Simulation summary

Calculations on ordered Zn₀.₅Cd₀.₅S₀.₂₅Se₀.₅Te₀.₂₅ (Amm2) with BEEF-vdW yield a calculated band gap of 0.33 eV.
With DFT-r2SCAN, we obtain for the ruthenium gallium germanide Ru₂Ga₂Ge (P-3m1) a calculated band gap of 0.00 eV.
Calculations on Al3P2Bi (P-4m2) with r2SCAN+D4 yield a formation energy of -0.39 eV/atom.
With DFT-PBEsol, we obtain for Ti3VNiZn (Imm2) (remark: doubtful: the cell and its end members may not have kept one structure) an energy of mixing from Ti4NiZn and V4NiZn in the P4/mmm structure of 50.13 meV/atom.
Calculations on PtNbSe4 (P2/m) with HSE06+D3(BJ) yield a volume of 20.7 Å³/atom.
Calculations on HgGa₂S₂Se₂ (C2) with PET-OMat-S (machine-learned potential) yield a bulk modulus of 34 GPa.
Calculations on ordered InSbTe₀.₅S₁.₅Se (Pm) with PET-OMat-S+D3(BJ) (machine-learned potential) (remark: doubtful: the cell and its end members may not have kept one structure) yield an energy of mixing from InSbS2Se and InSbTe2Se in the P21/m structure of 39.95 meV/atom.
Calculations on Rb2PtSe2 (Immm) with DFT-r2SCAN yield a volume of 29.5 Å³/atom.
Calculations on ordered W₀.₅Mo₀.₅S₁.₅Se₀.₅ (P3m1) (uniaxial [0001] strain of +3.6%) with PET-MAD-S 1.6+D3(BJ) (machine-learned potential) (remark: without LO-TO splitting) yield a highest zone-center phonon frequency of 433 cm-1.
Calculations on Ga₂BP₃ (I-4m2) with DFT-r2SCAN yield a hole mass (harmonic mean over directions) of 0.243 m_e.
Calculations on the chromium copper selenide CrCuSe₄ (P2/m) with MACE-MPA-0 (machine-learned potential) yield a formation energy of -0.26 eV/atom.
With DFT-HSE06, we obtain for the hafnium zinc nitride Hf₂ZnN (R-3m) (remark: doubtful: it includes the strain energy of another functional's geometry) a formation energy of -0.99 eV/atom.
Calculations on YAl3C3 (P63/mmc) with DFT-r2SCAN yield a density of 3.913 g/cm³, a mean distance to the nearest neighbour of 2.098 Å, a lattice constant a of 3.419 Å, a lattice constant c of 17.26 Å and a mean distance from the Y site to its 6 nearest neighbours of 2.551 Å.
With SevenNet-0 (machine-learned potential), we obtain for the barium copper germanide BaCuGe₃ (I4mm) a bulk modulus of 51 GPa.
Calculations on intermetallic TiNi₂ (Fd-3m) with WC (remark: without LO-TO splitting) yield a highest zone-center phonon frequency of 462 cm-1.
Calculations on ordered Hg₀.₂₅Mg₀.₇₅Se₀.₇₅Te₀.₂₅ (P3m1) with r2SCAN+rVV10 yield a calculated smallest direct gap of 0.978 eV.
Calculations on the strontium calcium bismuth oxide Sr₃Ca₂Bi₂O₂ (P-4m2) with DFT-r2SCAN (remark: doubtful) yield a lowest optical phonon at the zone centre (negative if imaginary) of -49.80 cm⁻¹.
When CaO2 (Pna21) is measured, a = 7.103, b = 3.594, c = 5.926 Å (synchrotron powder X-ray diffraction, on the paper's own axes). When unstrained CaO2 (I4/mmm) is measured, the density is 3.23 g/cm³. With DFT-r2SCAN, we obtain for CaO₂ (calcium peroxide) (Pna2₁) (ε_biax = -2% in the (001) plane) a lattice constant a of 6.895 Å, a lattice constant b of 3.509 Å, a lattice constant c of 6.022 Å, a density of 3.285 g/cm³, a mean distance to the nearest neighbour of 1.777 Å and a shortest distance from Ca to its first shell of neighbours of 2.348 Å.
Calculations on In4P3As (P3m1) (+2.4% uniaxial strain along [0001], other dimensions held) with DFT-HSE06 yield a mean distance to the nearest neighbour of 2.588 Å, a shortest distance from P to its first shell of neighbours of 2.580 Å and a longest distance from P to its first shell of neighbours of 2.602 Å.
Calculations on ordered Ga₀.₆₂₅Al₀.₃₇₅Sb₀.₅As₀.₅ (Amm2) with mBEEF yield a calculated band gap of 0.62 eV.
With MACE-MPA-0 (machine-learned potential), we obtain for the zinc silicide Zn₄Si (I4/m) (remark: without LO-TO splitting) a highest zone-center phonon frequency of 149 cm-1.
Calculations on the strontium cobalt arsenide SrCo₂As₂ (I4/mmm) with DFT-PBEsol yield a volume of 17.4 Å³/atom.
With PET-OMAD-S (machine-learned potential), we obtain for intermetallic Sc₃CuIn₂Al₃ (P-62m) a shear modulus (Hill average) of 46.87 GPa, a Young's modulus (Hill average) of 118.0 GPa, an elastic constant C11 of 127.9 GPa, an elastic constant C12 of 58.38 GPa, an elastic constant C13 of 56.48 GPa and an elastic constant C33 of 135.7 GPa.
With DFT-PBEsol, we obtain for the iridium germanide IrGe₂ (Fm-3m) a lowest optical phonon at the zone centre (negative if imaginary) of 168.3 cm⁻¹, an electron-phonon coupling constant λ of 0.718 and an electrons' mean free path at 300 K of 5.991 nm.